SevenNet-l3i5 (machine-learned potential) gives Sc2AsPO8 in I-4m2 a volume of 11 Å³/atom. PET-OMAD-S (machine-learned potential) gives Al4Ni3 in C2/m a volume of 14 Å³/atom. PET-OMat-S+D3(BJ) (machine-learned potential) gives NdOI in P4/nmm a volume of 25 Å³/atom. rVV10 predicts that SnSb2Se2Te2 in R3m has a volume of 31 Å³/atom. DFT-PBE gives AlWN2 in P3m1 a volume of 11 Å³/atom. PET-MAD-S 1.6 (machine-learned potential) predicts that ordered Sc0.75In0.25N in C2/m has a volume of 12 Å³/atom. DFT-r2SCAN gives Al5GaSb2As4 in Pmm2 a volume of 25 Å³/atom. DFT-PBEsol predicts that ordered Hf0.75Zr0.25O2 in I-42m has a volume of 11 Å³/atom. DFT-PBEsol predicts that tungsten digermanide in I4/mmm has a volume of 15 Å³/atom. DFT-r2SCAN predicts that elemental iron in Fm-3m (remark: doubtful) has a volume of 10 Å³/atom. In the lab, Fe (Fm-3m) shows a volume of 11.58 Å³/atom (diffraction). PET-MAD-S 1.6 (machine-learned potential) gives GST225 in Cm a volume of 32 Å³/atom. PET-OMAD-S (machine-learned potential) gives La4N3H3 in P2/m a volume of 16 Å³/atom. DFT-PBEsol gives CoRu in R-3m (remark: not the ground state) a volume of 12 Å³/atom. MACE-MPA-0 (machine-learned potential) predicts that Zn2HfGeO6 in R3 has a volume of 11 Å³/atom. DFT-PBEsol gives PbSnTe2 in R-3m a volume of 32 Å³/atom. DFT-PBEsol gives argutite (germanium(IV) oxide) a volume of 9 Å³/atom. As measured, GeO2 (P42/mnm) has a volume of 9.20 Å³/atom (diffraction). PET-OMAD-S+D3(BJ) (machine-learned potential) gives AgAlSSe in Cc a volume of 21 Å³/atom. DFT-PBEsol predicts that ordered InAs0.5Sb0.5 in P3m1 has a volume of 31 Å³/atom. PET-OMAD-S (machine-learned potential) gives ordered Zr0.25Ti0.75N in C2/m a volume of 10 Å³/atom. SevenNet-0 (machine-learned potential) gives CdMgAl4O8 in F-43m a volume of 10 Å³/atom. MACE-MPA-0 (machine-learned potential) predicts that Y3Sb2P in Immm has a volume of 27 Å³/atom. DFT-r2SCAN gives HgCdMgTe3 in Imm2 a volume of 35 Å³/atom. DFT-PBEsol predicts that ordered InAs0.25P0.25Sb0.5 in Pm has a volume of 31 Å³/atom. DFT-PBEsol gives ThY in P4/mmm a volume of 31 Å³/atom.